Crystal	Space group	System	measured	Functional	Remark	Result
Ir3Ga	I4/mmm	-	-	r2SCAN meta-GGA	-	net spin moment 0.00 μB per atom
MgAu9	P-3m1	pair: Au Mg	-	a learned potential	-	lowest two-atom swap energy from a machine-learned potential (MLIP-relaxed cells, no DFT relaxation) -0.16 eV; lowest alternative site-ordering energy with the crystal as zero, by MLIP on cells optimised with the MLIP and not DFT (smallest cells, or any cell when clearly below zero) -1 meV/atom
vacancy-ordered double perovskite Cs2PtBr6	-	-	optical gap 1.88 eV (powder)	HSE06 hybrid DFT	-	calculated band-gap energy 2.26 eV
HfO2: monoclinic HfO2 with 1 Al and 1 H added, and 1 Hf and 2 O removed, structure 462991	-	-	-	r2SCAN meta-GGA	-	E_rel (start = 0) -3.53 eV
LuRuGa	Pnma	-	-	r2SCAN meta-GGA	-	cell volume per atom 18.0 Å^3/atom
Cs2GaF5	P4/mmm	-	-	r2SCAN meta-GGA	-	net spin moment 0.00 μB per atom
CsNO2	P21/c	(010) slab	-	r2SCAN+rVV10	-	surface formation energy 0.23 J m⁻²
Ca4Bi2Se	I-42d	-	-	r2SCAN+rVV10	-	ρ_calc 5.26 g/cm³; ΔE vs. competing phases 38 meV/atom; crystal binding energy relative to isolated atoms 3.76 eV per atom
RbCdAlF6	F-43m	-	-	r2SCAN meta-GGA	-	calculated band-gap energy 6.00 eV
B19 VPt	Pmma	(100) surface	-	r2SCAN+rVV10	-	E_vac − EF 4.74 eV
HS–Si–Si–OH dimer with one S atom inserted into the dimer bond	-	-	-	DFT (PBE)	-	strain and steric energy penalty 0.49 eV per dimer; ionization potential (IP) 5.16 eV
YBF	P-3m1	-	-	r2SCAN+rVV10	-	E_f -2.21 eV per atom
SnS, doped with 10^19.55 cm⁻³ Na, grown at 550 °C with anion share 1	-	-	-	VASP (PBEsol)	-	log₁₀(p/cm⁻³) 19.91; common logarithm of the compensating charge per cubic centimetre 13.15; log10 concentration at the solubility limit (at./cm³) 20.55; supersaturation of the dopant -0.338 eV
TmRuSi	P4/nmm	(001) slab	-	RPBE	-	energy of nitrogen adsorption with the revised Perdew–Burke–Ernzerhof (RPBE) functional -1.12 eV
Ca3Au2Si2	Imm2	-	-	r2SCAN meta-GGA	-	cell volume per atom 24.0 Å^3/atom
CrFeP2	Pmc21	-	-	r2SCAN meta-GGA	-	ρ_calc 5.87 g/cm³; ΔE vs. competing phases 40 meV/atom; crystal binding energy relative to isolated atoms 4.20 eV per atom; DOS at EF 0.14 per eV per atom
RhCu6Au	Fm-3m	-	-	r2SCAN meta-GGA	-	ΔE vs. competing phases 13 meV/atom; DOS at EF 0.44 per eV per atom
Tm3Y2Pd2Tl	I-42m	-	-	r2SCAN meta-GGA	-	cell volume per atom 25.2 Å^3/atom
rocksalt VH	Fm-3m	-	VH (phase not stated): density 5.4 g/cm³	r2SCAN+rVV10	-	ρ_calc 5.76 g/cm³; crystal binding energy relative to isolated atoms 3.85 eV per atom; DOS at EF 0.78 per eV per atom
SiC: 4H-SiC with 1 B, 2 C and 1 N added, and 1 Si removed, in charge state +1, structure 3c145a	-	-	-	our DFT code (PBEsol)	-	E_rel (start = 0) -1.83 eV
Tb2HfN2S2	Cmce	-	-	r2SCAN meta-GGA	4f moments left out	net spin moment 0.00 μB per atom
NC–Si(μ-CH2)Si–CH3 dimer structure strained by −1%	-	-	-	DFT (PBE)	-	strain and steric energy penalty 1.09 eV per dimer; ionization potential (IP) 5.91 eV
LaV3Ga2Sb2	Fmmm	-	-	a learned potential, on a structure that the potential relaxed and DFT didn't	-	MLIP-relaxed volume (no DFT relaxation) 19.77 Å^3/atom; E_f (MLIP energy and geometry, not DFT-relaxed) -0.382 eV per atom; machine-learned force field energy above the hull of competing phases (MLFF-optimised geometry, not optimised by DFT) 193 meV/atom
La2Co2GeSi	P4/nmm	no spin	-	r2SCAN meta-GGA	-	ρ_calc 6.74 g/cm³; crystal binding energy relative to isolated atoms 4.89 eV per atom; DOS at EF 0.699 per eV per atom